Relaxed structures from a DFT study of interstitial K in AlF3 (R-3c)

They can include metastable forms and reference structures, such as a clean host or a free molecule. Learned potentials proposed many of the starting structures, and made any amorphous part.

A periodic cell (Al16F48K, charge +1), relaxed in r2SCAN:
65
Lattice="-4.884 -8.4593 0 -9.768 0 0 -4.884 -2.8198 -8.323" pbc="T T T"
Al -12.224 -7.069 -8.29
Al -7.346 -7.087 -8.309
Al -14.646 -2.833 -8.31
Al -9.794 -2.822 -8.311
F -14.208 -9.886 -7.295
F -9.314 -9.884 -7.296
F -16.119 -8.176 -7.293
F -11.194 -8.137 -7.313
F -13.664 -7.421 -7.311
F -8.784 -7.376 -7.285
F -6.922 -5.672 -7.272
F -11.808 -5.641 -7.315
F -13.667 -3.932 -7.296
F -8.777 -3.892 -7.274
F -6.307 -3.176 -7.265
F -11.229 -3.139 -7.284
Al -14.679 -8.494 -6.274
Al -9.761 -8.481 -6.272
Al -12.23 -4.23 -6.274
Al -7.34 -4.248 -6.291
F -10.795 -9.53 -5.263
F -15.072 -7.079 -5.258
F -10.811 -4.604 -5.257
F -15.663 -9.574 -5.225
F -13.248 -8.792 -5.218
F -8.339 -8.797 -5.218
F -10.223 -7.093 -5.216
F -13.208 -5.325 -5.227
F -8.396 -5.267 -5.193
F -5.931 -4.651 -5.188
F -12.674 -2.845 -5.216
F -7.697 -2.827 -5.187
Al -12.208 -9.787 -4.199
Al -14.587 -5.722 -4.202
Al -9.875 -5.693 -4.2
Al -12.222 -1.43 -4.209
F -6.916 -8.526 -3.125
F -11.801 -8.428 -3.14
F -13.61 -6.747 -3.14
F -8.72 -6.644 -3.133
F -6.192 -6.234 -3.13
F -11.249 -6.019 -3.132
F -9.627 -4.244 -3.133
K -7.335 -4.246 -3.127
F -4.569 -4.246 -3.132
F -11.249 -2.473 -3.126
F -6.191 -2.261 -3.131
F -8.721 -1.847 -3.125
F -3.842 -1.745 -3.12
Al -7.323 -7.17 -2.063
Al -12.223 -7.066 -2.053
Al -9.875 -2.802 -2.06
Al -4.817 -2.774 -2.06
F -7.696 -5.672 -1.069
F -5.929 -3.845 -1.071
F -8.394 -3.229 -1.067
F -13.228 -8.162 -1.048
F -8.365 -8.168 -1.046
F -10.782 -7.386 -1.037
F -5.916 -7.429 -0.999
F -12.675 -5.657 -1.038
F -10.809 -3.899 -1.004
F -3.436 -3.174 -1.038
F -10.225 -1.407 -1.037
F -5.304 -1.421 -1

A periodic cell (Al38F114K, charge +1), relaxed in r2SCAN:
153
Lattice="0 0 -12.4844 7.326 9.8692 4.1615 12.21 -1.4099 -4.1615" pbc="T T T"
F 12.604 -0.075 -15.587
Al 12.232 1.298 -14.533
F 6.312 0.321 -13.506
F 11.178 0.322 -13.521
F 13.647 1.03 -13.489
F 8.759 1.078 -13.524
F 11.879 2.803 -13.535
F 16.113 5.287 -13.521
Al 4.877 -0.003 -12.469
Al 9.751 -0.006 -12.474
Al 12.212 4.229 -12.421
F 10.192 1.412 -11.451
F 3.527 3.145 -11.458
F 15.662 3.888 -11.451
F 18.084 8.111 -11.468
F 10.775 -1.067 -11.443
F 3.437 -0.336 -11.441
F 8.325 -0.317 -11.444
F 5.323 1.396 -11.424
F 8.333 3.152 -11.434
F 13.242 3.165 -11.44
F 5.896 3.893 -11.419
F 10.776 3.869 -11.441
F 12.62 5.652 -11.44
F 15.657 7.388 -11.436
Al 4.915 2.801 -10.374
Al 9.759 2.805 -10.39
Al 14.672 2.816 -10.39
Al 12.206 7.066 -10.39
Al 17.089 7.052 -10.412
F 2.018 -0.007 -9.357
F 6.909 0.002 -9.355
F 11.783 -0.008 -9.367
F 13.644 1.753 -9.361
F 11.202 2.473 -9.362
F 4.458 4.224 -9.362
F 9.352 4.227 -9.361
F 14.238 4.232 -9.363
F 6.32 5.968 -9.364
F 11.197 5.981 -9.362
F 16.096 5.976 -9.366
F 8.757 6.719 -9.367
F 13.641 6.707 -9.361
F 11.775 8.46 -9.35
F 16.664 8.462 -9.365
F 3.884 1.741 -9.347
F 8.767 1.735 -9.35
F 6.337 2.483 -9.344
Al 2.461 1.392 -8.298
Al 7.335 1.402 -8.307
Al 12.211 1.391 -8.332
Al 4.9 5.624 -8.313
Al 9.755 5.648 -8.332
Al 14.67 5.647 -8.332
F 3.451 0.336 -7.257
F 8.342 0.321 -7.28
F 13.227 0.329 -7.29
F 1.016 1.076 -7.274
F 5.9 1.089 -7.263
F 10.785 1.068 -7.275
F 2.875 2.818 -7.272
F 7.756 2.814 -7.277
F 12.621 2.804 -7.282
F 5.883 4.545 -7.283
F 10.775 4.587 -7.282
F 15.663 4.573 -7.275
F 8.328 5.298 -7.289
F 13.242 5.294 -7.282
F 5.307 7.041 -7.28
F 10.189 7.045 -7.275
F 15.081 7.058 -7.289
F 8.316 8.768 -7.299
F 13.216 8.796 -7.277
Al 0.009 0.003 -6.251
Al 9.78 -0.028 -6.258
Al 7.307 4.231 -6.254
Al 12.213 4.229 -6.303
Al 9.742 8.464 -6.258
Al 14.667 8.476 -6.254
Al 4.888 0.033 -6.213
F 6.321 -0.329 -5.186
F 11.204 -0.339 -5.202
F 4.452 1.423 -5.183
F 9.348 1.378 -5.208
F 14.262 1.39 -5.233
F 6.315 3.159 -5.193
F 11.146 3.225 -5.189
F 13.614 3.806 -5.189
F 3.885 3.902 -5.188
F 8.729 3.873 -5.232
F 6.902 5.649 -5.211
F 16.672 5.64 -5.203
F 11.877 5.653 -5.188
F 8.76 7.385 -5.202
F 13.646 7.424 -5.232
F 18.552 7.372 -5.223
F 6.32 8.148 -5.223
F 11.175 8.134 -5.208
F 16.097 8.117 -5.21
Al 14.744 2.749 -4.193
Al 9.667 2.777 -4.192
Al 7.306 7.079 -4.187
Al 17.134 7.053 -4.186
Al 12.228 7.159 -4.192
Al 4.889 2.828 -4.146
F 2.892 -0.002 -3.121
F 7.754 -0.002 -3.096
F 5.878 1.743 -3.101
F 10.839 1.849 -3.12
F 13.366 2.231 -3.12
F 8.292 2.424 -3.134
F 3.455 2.486 -3.116
F 5.321 4.241 -3.118
F 9.91 4.229 -3.121
K 12.214 4.227 -3.121
F 14.96 4.229 -3.12
F 8.29 6.041 -3.104
F 13.364 6.223 -3.12
F 10.839 6.609 -3.119
F 5.881 6.742 -3.138
F 15.744 6.72 -3.103
F 7.755 8.48 -3.145
F 12.61 8.527 -3.134
F 17.555 8.455 -3.138
Al 2.453 1.388 -2.093
Al 7.299 1.394 -2.052
Al 4.905 5.661 -2.097
Al 9.665 5.676 -2.049
Al 14.74 5.711 -2.049
F 13.614 4.653 -1.051
F 11.145 5.229 -1.052
F 1.426 0.329 -1.049
F 3.877 1.066 -1.032
F 6.895 2.816 -1.025
F 3.904 4.584 -1.047
F 8.725 4.585 -1.006
F 6.316 5.306 -1.034
F 9.347 7.077 -1.036
F 14.265 7.071 -1.006
F 11.21 8.795 -1.039
F 16.094 8.797 -1.034
F 8.768 9.535 -1.041
Al 7.305 4.222 0.024
Al 9.776 8.477 0.01
Al 14.66 8.482 0.024
F 7.754 5.632 1.049
F 5.914 7.373 1.017
F 10.783 7.386 1.033
F 8.345 8.121 1.042
F 13.219 8.127 1.051
Al 7.329 7.04 2.072
F 6.879 8.445 3.1
Al 7.312 9.833 4.137

A periodic cell (Al16F48K, charge +1), relaxed in HSE06:
65
Lattice="-4.884 -8.4593 0 -9.768 0 0 -4.884 -2.8198 -8.323" pbc="T T T"
Al -12.224 -7.067 -8.287
Al -7.346 -7.087 -8.311
Al -14.645 -2.835 -8.312
Al -9.794 -2.822 -8.311
F -14.226 -9.887 -7.294
F -9.331 -9.886 -7.295
F -16.11 -8.162 -7.293
F -11.188 -8.123 -7.311
F -13.655 -7.435 -7.309
F -8.778 -7.393 -7.289
F -6.939 -5.672 -7.273
F -11.824 -5.642 -7.311
F -13.659 -3.919 -7.294
F -8.769 -3.88 -7.275
F -11.224 -3.153 -7.288
F -6.302 -3.19 -7.27
Al -14.678 -8.494 -6.272
Al -9.761 -8.481 -6.272
Al -12.23 -4.229 -6.272
Al -7.339 -4.248 -6.296
F -10.801 -9.515 -5.26
F -15.055 -7.079 -5.257
F -10.818 -4.614 -5.256
F -15.671 -9.558 -5.22
F -13.252 -8.806 -5.216
F -8.346 -8.81 -5.217
F -10.206 -7.09 -5.215
F -13.216 -5.311 -5.221
F -8.404 -5.257 -5.2
F -5.934 -4.666 -5.198
F -12.657 -2.84 -5.215
F -7.683 -2.822 -5.197
Al -12.207 -9.789 -4.2
Al -14.588 -5.721 -4.202
Al -9.874 -5.693 -4.2
Al -12.223 -1.429 -4.204
F -6.935 -8.521 -3.123
F -11.819 -8.433 -3.14
F -13.605 -6.731 -3.14
F -8.718 -6.637 -3.131
F -6.19 -6.236 -3.129
F -11.239 -6.035 -3.134
F -9.633 -4.247 -3.131
K -7.339 -4.25 -3.13
F -4.579 -4.248 -3.131
F -11.239 -2.46 -3.123
F -6.19 -2.259 -3.131
F -8.718 -1.857 -3.128
F -3.838 -1.762 -3.119
Al -7.323 -7.166 -2.06
Al -12.224 -7.067 -2.056
Al -9.875 -2.803 -2.059
Al -4.82 -2.775 -2.059
F -7.682 -5.674 -1.061
F -5.933 -3.832 -1.063
F -8.403 -3.239 -1.062
F -8.369 -8.151 -1.047
F -13.232 -8.148 -1.047
F -10.789 -7.4 -1.04
F -5.918 -7.442 -1.001
F -12.657 -5.657 -1.042
F -10.817 -3.886 -1.005
F -3.446 -3.186 -1.042
F -10.207 -1.408 -1.041
F -5.288 -1.419 -1.001

A periodic cell (Al16F48K, net moment 1 μB), relaxed in HSE06 with forces of up to 0.14 eV/Å left:
65
Lattice="-4.884 -8.4593 0 -9.768 0 0 -4.884 -2.8198 -8.323" pbc="T T T"
Al -17.088 -7.12 -8.308
Al -14.662 -2.857 -8.303
F -8.751 -3.975 -7.384
F -14.204 -9.918 -7.292
F -9.349 -9.886 -7.304
F -16.088 -8.197 -7.296
F -11.176 -8.082 -7.339
F -13.663 -7.436 -7.349
F -8.749 -7.428 -7.268
F -6.904 -5.717 -7.254
F -11.826 -5.63 -7.328
F -13.644 -3.91 -7.28
F -11.199 -3.165 -7.28
F -6.292 -3.172 -7.234
Al -14.652 -8.511 -6.268
Al -9.786 -8.493 -6.257
Al -7.341 -4.273 -6.32
Al -12.223 -4.225 -6.269
F -7.795 -2.884 -5.364
F -10.859 -9.501 -5.301
F -15.058 -7.08 -5.264
F -10.811 -4.614 -5.265
F -15.68 -9.578 -5.24
F -8.369 -8.84 -5.197
F -13.229 -8.747 -5.25
F -10.201 -7.077 -5.209
F -13.196 -5.334 -5.236
F -8.396 -5.305 -5.216
F -5.914 -4.674 -5.19
F -12.67 -2.843 -5.219
Al -14.565 -5.728 -4.199
Al -9.863 -5.671 -4.189
Al -12.204 -1.44 -4.188
Al -12.266 -9.811 -4.14
F -5.931 -2.344 -3.267
F -6.898 -8.492 -3.156
F -13.584 -6.77 -3.157
F -9.609 -4.194 -3.161
K -7.318 -4.172 -3.167
F -11.718 -8.418 -3.115
F -8.706 -6.619 -3.13
F -6.169 -6.204 -3.116
F -11.223 -6.01 -3.111
F -4.457 -4.308 -3.102
F -11.372 -2.585 -3.104
F -3.748 -1.69 -3.021
F -9.286 -1.375 -2.958
Al -7.308 -7.154 -2.08
Al -12.212 -7.095 -2.055
Al -4.763 -2.786 -2.071
Al -9.926 -2.72 -2.068
F -8.366 -8.131 -1.069
F -7.668 -5.658 -1.084
F -5.923 -3.827 -1.084
F -8.409 -3.199 -1.09
F -13.242 -8.16 -1.028
F -5.921 -7.464 -1.012
F -10.786 -7.392 -1.009
F -12.661 -5.683 -1.037
F -10.807 -3.929 -1.022
F -3.44 -3.203 -0.995
F -5.303 -1.42 -1.029
F -10.358 -1.501 -0.831
Al -7.346 -4.221 -0.001
Al -4.895 -0.025 -0.004

A periodic cell (Al16F48K, charge +1), relaxed in DD-RSH-CAM with forces of up to 0.12 eV/Å left:
65
Lattice="-4.884 -8.4593 0 -9.768 0 0 -4.884 -2.8198 -8.323" pbc="T T T"
Al -12.223 -7.068 -8.291
Al -7.345 -7.083 -8.316
Al -14.649 -2.835 -8.317
Al -9.791 -2.826 -8.316
F -14.368 -9.887 -7.293
F -9.48 -9.886 -7.294
F -16.035 -8.033 -7.293
F -11.127 -8.005 -7.303
F -13.583 -7.547 -7.301
F -8.707 -7.516 -7.29
F -7.073 -5.666 -7.281
F -11.958 -5.649 -7.303
F -13.589 -3.796 -7.294
F -8.697 -3.768 -7.283
F -11.15 -3.283 -7.288
F -6.241 -3.309 -7.278
Al -14.675 -8.49 -6.267
Al -9.765 -8.48 -6.267
Al -12.229 -4.233 -6.267
Al -7.339 -4.248 -6.293
F -15.742 -9.43 -5.217
F -10.869 -9.398 -5.244
F -13.318 -8.937 -5.212
F -8.421 -8.935 -5.215
F -14.919 -7.077 -5.241
F -10.059 -7.082 -5.211
F -13.296 -5.187 -5.216
F -8.459 -5.147 -5.2
F -6.002 -4.768 -5.198
F -10.885 -4.732 -5.24
F -12.51 -2.842 -5.213
F -7.56 -2.83 -5.198
Al -12.212 -9.811 -4.194
Al -14.604 -5.706 -4.195
Al -9.853 -5.687 -4.194
Al -12.223 -1.429 -4.2
F -11.971 -8.453 -3.132
F -7.088 -8.501 -3.131
F -13.546 -6.59 -3.133
F -8.655 -6.53 -3.131
F -6.161 -6.285 -3.128
F -11.146 -6.157 -3.127
F -9.692 -4.247 -3.131
K -7.338 -4.247 -3.13
F -4.702 -4.248 -3.131
F -11.147 -2.337 -3.13
F -6.162 -2.211 -3.131
F -8.657 -1.964 -3.129
F -3.78 -1.904 -3.127
Al -12.223 -7.068 -2.06
Al -7.328 -7.144 -2.066
Al -9.853 -2.809 -2.066
Al -4.837 -2.79 -2.065
F -8.435 -8.019 -1.05
F -7.559 -5.666 -1.061
F -6.001 -3.729 -1.062
F -8.458 -3.349 -1.061
F -13.306 -8.022 -1.049
F -5.987 -7.56 -1.017
F -10.86 -7.528 -1.043
F -12.511 -5.656 -1.045
F -10.884 -3.767 -1.02
F -3.527 -3.309 -1.046
F -10.06 -1.416 -1.046
F -5.151 -1.42 -1.018

A periodic cell (Al16F48K, net moment 1 μB), relaxed in DD-RSH-CAM with forces of up to 0.15 eV/Å left:
65
Lattice="-4.884 -8.4593 0 -9.768 0 0 -4.884 -2.8198 -8.323" pbc="T T T"
Al -17.084 -7.12 -8.319
Al -14.663 -2.856 -8.308
F -8.683 -3.875 -7.394
F -14.329 -9.927 -7.283
F -9.494 -9.878 -7.308
F -16.017 -8.091 -7.306
F -11.114 -7.965 -7.325
F -13.596 -7.548 -7.347
F -8.674 -7.542 -7.257
F -7.013 -5.715 -7.273
F -11.958 -5.633 -7.323
F -13.566 -3.775 -7.28
F -11.12 -3.291 -7.27
F -6.228 -3.284 -7.247
Al -14.653 -8.511 -6.266
Al -7.333 -4.276 -6.33
Al -12.219 -4.231 -6.264
Al -9.79 -8.49 -6.246
F -7.634 -2.867 -5.401
F -10.919 -9.393 -5.273
F -14.941 -7.079 -5.262
F -15.742 -9.462 -5.232
F -8.438 -8.964 -5.194
F -13.29 -8.862 -5.249
F -10.06 -7.077 -5.192
F -13.279 -5.215 -5.24
F -8.448 -5.192 -5.225
F -5.979 -4.774 -5.192
F -10.88 -4.732 -5.241
F -12.535 -2.845 -5.222
Al -14.579 -5.723 -4.201
Al -9.841 -5.662 -4.179
Al -12.206 -1.446 -4.184
Al -12.282 -9.835 -4.146
F -7.033 -8.49 -3.156
F -13.521 -6.643 -3.162
F -9.64 -4.188 -3.167
K -7.313 -4.186 -3.175
F -5.925 -2.269 -3.237
F -11.856 -8.435 -3.12
F -8.632 -6.514 -3.136
F -6.137 -6.268 -3.123
F -11.126 -6.118 -3.086
F -4.599 -4.301 -3.108
F -11.304 -2.501 -3.112
F -3.708 -1.83 -3.041
F -9.274 -1.362 -2.907
Al -12.215 -7.099 -2.062
Al -7.308 -7.143 -2.084
Al -4.78 -2.794 -2.071
Al -9.905 -2.711 -2.071
F -8.435 -8.011 -1.077
F -7.545 -5.654 -1.085
F -5.989 -3.728 -1.085
F -8.455 -3.303 -1.096
F -13.314 -8.052 -1.04
F -5.984 -7.572 -1.026
F -10.864 -7.515 -0.999
F -12.543 -5.689 -1.038
F -10.866 -3.841 -1.047
F -3.518 -3.32 -0.996
F -5.182 -1.42 -1.036
F -10.228 -1.526 -0.802
Al -7.348 -4.223 -0.003
Al -4.89 -0.029 -0.005
